HfNbSi2C4 (space group Pm), m/n superlattice, m = 1, n = 1
functional: PBEsol+DMFT
theoretical band gap: 0.00 eV

monoclinic wolframite scandium niobate
functional: HSE06
theoretical band gap: 5.22 eV
measured: band gap = 4.8 eV (monoclinic wolframite-type, powder, UV-vis diffuse reflectance)